hybrid DFT (HSE06) predicts that Ta2NbO7F (Cm) has a theoretical smallest direct gap of 3.95 eV.
hybrid DFT (HSE06) predicts that CsGeSe2 (C2/m) has a theoretical smallest direct gap of 2.25 eV.
hybrid DFT (HSE06) gives ordered Ga0.75Al0.25N (Amm2) a theoretical smallest direct gap of 3.55 eV, a theoretical density of 5.22 g/cm3 and a ΔE vs. competing phases of 52 meV per atom. As measured, Ga0.75Al0.25N (alloy, P63mc) has a band gap of 3.95 eV (film, 106 nm, 300 K, spectroscopic ellipsometry).
DFT (r2SCAN) gives MoPoO5 (P-1) a theoretical smallest direct gap of 2.95 eV.
hybrid DFT (HSE06) gives WB2S4 (P-6) a theoretical smallest direct gap of 2.41 eV and a bandgap calculated with spin–orbit coupling (SOC) of 2.14 eV.
hybrid DFT (HSE06) gives NaCuTiO3 (C2/m) a theoretical smallest direct gap of 3.36 eV.
hybrid DFT (HSE06) predicts that Na6AlB26N26H6(BH4)3 (P3) has a theoretical smallest direct gap of 3.81 eV.
DFT (r2SCAN) gives cesium silver vanadium sulfide (Cs2AgVS4) (Fddd) a theoretical smallest direct gap of 1.56 eV.
hybrid DFT (HSE06) gives potassium bismuth indium sulfide (K2BiInS4) (P2/c) a theoretical smallest direct gap of 3.03 eV and a bandgap calculated with spin–orbit coupling (SOC) of 2.16 eV.
hybrid DFT (HSE06) gives SrNb2O4 (Pbcm) a theoretical smallest direct gap of 2.22 eV and a bandgap calculated with spin–orbit coupling (SOC) of 1.89 eV.
hybrid DFT (HSE06) predicts that B4ON3F (Pnma) has a theoretical smallest direct gap of 6.35 eV.
hybrid DFT (HSE06) gives K2Na4Sr12O15 (P-3m1) a theoretical smallest direct gap of 2.51 eV.